DFT results

When Ti2CAs (P63/mmc) is calculated with r²SCAN, the cell parameter a is 3.202 Å, the lattice parameter c is 11.94 Å, the ρ is 5.720 g cm⁻³, the average nearest-neighbor distance ⟨dNN⟩ is 2.281 Å and the min. NN distance for Ti is 2.170 Å.
We ran r²SCAN on strontium aluminum niobate (Fm-3m) and found that its cell parameter a is 7.789 Å, its ρ is 5.497 g cm⁻³, its average nearest-neighbor distance ⟨dNN⟩ is 2.087 Å, its shortest O nearest-neighbour distance is 1.912 Å and its maximum first-shell O–neighbour separation r_max is 1.983 Å. Measurements on it find a = 7.779 Å (295 K, X-ray powder diffraction).
When Ag2CdGeSe2Te2 (C2) (under uniaxial strain of -0.5% in the [010] direction) is calculated with r²SCAN, the cell parameter a is 13.80 Å, the lattice constant b is 6.102 Å, the lattice parameter c is 6.120 Å, the ρ is 5.798 g cm⁻³, the average nearest-neighbor distance ⟨dNN⟩ is 2.549 Å and the shortest Te nearest-neighbour distance is 2.615 Å.
We ran r2SCAN+D3(BJ) on PS2 (C2) and found that its cell parameter a is 13.70 Å, its lattice constant b is 4.237 Å, its lattice parameter c is 11.54 Å, its ρ is 2.286 g cm⁻³, its average nearest-neighbor distance ⟨dNN⟩ is 2.109 Å and its angle between the a and c axes of the conventional cell is 124.4 degrees.
We ran r²SCAN on TiNb2Mo3 (Cmm2) and found that its cell parameter a is 3.194 Å, its lattice constant b is 4.541 Å, its lattice parameter c is 13.66 Å, its ρ is 8.738 g cm⁻³, its average nearest-neighbor distance ⟨dNN⟩ is 2.726 Å and its shortest Mo nearest-neighbour distance is 2.694 Å.
When Sc6Al2CN (Fm-3m) (-1.2% uniaxial strain along [111]) is calculated with r²SCAN, the cell parameter a is 8.881 Å, the ρ is 3.317 g cm⁻³, the average nearest-neighbor distance ⟨dNN⟩ is 2.396 Å, the shortest Sc nearest-neighbour distance is 2.212 Å, the maximum first-shell Sc–neighbour separation r_max is 2.228 Å and the strain averaged over the two transverse directions is 0.217 %.
When La3In2Ga (P-3m1) (under uniaxial strain of -0.75% in the [11-20] direction) is calculated with r²SCAN, the cell parameter a is 5.512 Å, the lattice parameter c is 6.773 Å, the ρ is 6.713 g cm⁻³, the average nearest-neighbor distance ⟨dNN⟩ is 3.331 Å, the shortest Ga nearest-neighbour distance is 3.324 Å and the maximum first-shell Ga–neighbour separation r_max is 3.387 Å.
We ran r²SCAN on MgZnO2 (P4/mmm) and found that its cell parameter a is 3.001 Å, its lattice parameter c is 4.234 Å, its ρ is 5.300 g cm⁻³, its average nearest-neighbor distance ⟨dNN⟩ is 2.117 Å, its shortest Mg nearest-neighbour distance is 2.117 Å and its maximum first-shell Mg–neighbour separation r_max is 2.122 Å.
We ran r²SCAN on ZrNi2Si2 (I4/mmm) (+2.4% equibiaxial strain in (001)) and found that its cell parameter a is 3.841 Å, its lattice parameter c is 9.410 Å, its ρ is 6.336 g cm⁻³, its average nearest-neighbor distance ⟨dNN⟩ is 2.397 Å, its shortest Zr nearest-neighbour distance is 2.955 Å and its maximum first-shell Zr–neighbour separation r_max is 3.037 Å. Experimentally, unstrained ZrNi2Si2 (I4/mmm) has a = 3.75, c = 9.68 Å (diffraction).
When CoCu (Amm2) is calculated with GGA-PBEsol, the cell parameter a is 4.060 Å, the lattice constant b is 7.431 Å and the lattice parameter c is 4.320 Å.
We ran r²SCAN on Sc2RuNi (P4/mmm) and found that its cell parameter a is 3.200 Å, its lattice parameter c is 6.232 Å, its ρ is 6.496 g cm⁻³ and its average nearest-neighbor distance ⟨dNN⟩ is 2.744 Å.
We ran r²SCAN on Ag4SnSb (P4/mmm) and found that its cell parameter a is 3.771 Å, its lattice parameter c is 8.596 Å, its ρ is 9.126 g cm⁻³ and its average nearest-neighbor distance ⟨dNN⟩ is 2.850 Å.